Simulation summary

## HfNbPtS6 in P3m1, -1% uniaxial strain along [11-20]
rev-vdW-DF2 results
average volume per atom: 19.9 Å3/atom

## CrPt3 in Pmmn
PBEsol results
remark: not the ground state
average volume per atom: 14.3 Å3/atom
experiment: CrPt3 (Pm-3m): volume 14.52 Å³/atom (diffraction)

## Al2NiPd6 in Fmmm
r2SCAN results
average volume per atom: 14.0 Å3/atom

## NaCl-type NpP
r²SCAN-L results
average volume per atom: 23.2 Å3/atom

## MgB4 in Pnma
PET-OMat-S (machine-learned potential) results
average volume per atom: 9.0 Å3/atom
experiment: volume 9.04 Å³/atom (diffraction)

## AuSn in P4/mmm
rVV10 results
average volume per atom: 23.0 Å3/atom
experiment: AuSn (P63/mmc): volume 22.35 Å³/atom (diffraction)

## Sc4AgGa2In in R-3m
PBEsol results
average volume per atom: 19.5 Å3/atom

## Au8NbTi in P4/m
MACE-MPA-0 (machine-learned potential) results
average volume per atom: 17.6 Å3/atom

## Cr2Se2ClI in Pmm2, +3% biaxial strain in the (001) plane
r²SCAN+rVV10 results
average volume per atom: 25.1 Å3/atom

## Br6GaW in F-43m
r2SCAN results
average volume per atom: 33.3 Å3/atom

## O2Si in Fd-3m
rigid-ion Morse (force field) results
average volume per atom: 17.0 Å3/atom
experiment: volume 15.04 Å³/atom (diffraction)

## NiV in P4/mmm
WC results
average volume per atom: 11.5 Å3/atom

## C2H18CdN2O12S2 in P-1, at 1 GPa
PET-OMAD-S+D3(BJ) (machine-learned potential) results
average volume per atom: 8.5 Å3/atom
experiment: C2H18CdN2O12S2 (P-1) at ambient pressure: volume 9.09 Å³/atom (293 K, diffraction)

## GaIn7S4Se4 in P3m1
r²SCAN+D3(BJ) results
average volume per atom: 27.4 Å3/atom

## Co4Fe2MnPt2 in P3m1, +2% biaxial strain in the (0001) plane
MACE-MPA-0 (machine-learned potential) results
average volume per atom: 13.1 Å3/atom

## CaCu2Ga in R-3m
r2SCAN results
average volume per atom: 18.9 Å3/atom